yttrium scandium nitride YSc2N3 (space group No. 71), (010)-oriented surface, 4.6 Å film by PBE => computed min. direct gap 0.510 eV
indium gallium aluminum phosphide InGaAlP3 (space group No. 156), silicon at the aluminum position (Si_Al) (site 1 of 2), 1 in 6 by SevenNet-l3i5 (machine-learned potential) => substitution energy 1.0 eV
In3Ga2P5 (space group I-4m2) by PBE => bulk modulus 66 GPa
indium gallium aluminum phosphide In3Ga2AlP6 (space group No. 156), silicon at the gallium position (Si_Ga) (site 1 of 2), 1 in 6 by r2SCAN => a-axis length 4.017 Å, c-axis lattice parameter 19.67 Å, mean dopant-site bond length (CN = 4) 2.315 Å, volume change per atom -0.235 %
strontium iron arsenide SrFe2As2 (space group No. 139), (101)-oriented surface, 3.7 Å film by PBEsol (remark: doubtful) => EA 4.3 eV
scandium indium oxide ScInO3 (space group No. 161), (11-20)-oriented surface, 10.8 Å film by PBE => EA 4.4 eV
Mn-Fe compound MnFe6 (space group No. 12), (001)-oriented surface, 11.3 Å film by PBE (remark: doubtful) => total magnetic moment per atom 1.3 μ_B/atom
Zr2TaC (space group P63/mmc), O substituting for C, 12.5% O by PBEsol => average DOS within approximately ±0.4 eV of the Fermi level 0.815 states/eV per atom
In2AsSb (space group R3m), (11-20) surface, 4.5 Å film by PBE+D3(BJ) => computed min. direct gap 1.515 eV; vs lab value: InAs0.50Sb0.50 (alloy, zinc blende, F-43m): band gap 0.11 eV (film, 5 K, magneto-infrared transmission)
ordered In0.5Ga0.5Se (space group No. 6) by PBE+D3(BJ) => volume 27 Å3/atom
sodium platinum hydride Na2PtH6 (space group No. 225), (110)-oriented surface, 10.2 Å film by r2SCAN => film thickness t from the outermost nuclear positions 9.934 Å, minimum nearest-neighbour distance 1.626 Å
Ge5S7Se3, sheet by PBEsol (remark: doubtful) => VBM depth below vacuum 5.8 eV
W-Al compound WAl4 (space group No. 87) by BLYP => average DOS within approximately ±0.2 eV of the Fermi level 0.526 states/eV per atom
ordered EuHg0.5Cd0.5 (space group No. 139) by PBE => volume 30 Å3/atom
ordered In0.5Ga0.5As0.5Sb0.5 (space group No. 25), neutral arsenic antisite on the antimony site (As_Sb), 32-atom cell by PBEsol => computed highest occupied to lowest unoccupied eigenvalue gap 0.000 eV
(110)-oriented cubic AlSb surface, 4.4 Å film by PBEsol => EA 3.8 eV; vs lab value: electron affinity 3.6 eV (single crystal, (110) face, 300 K)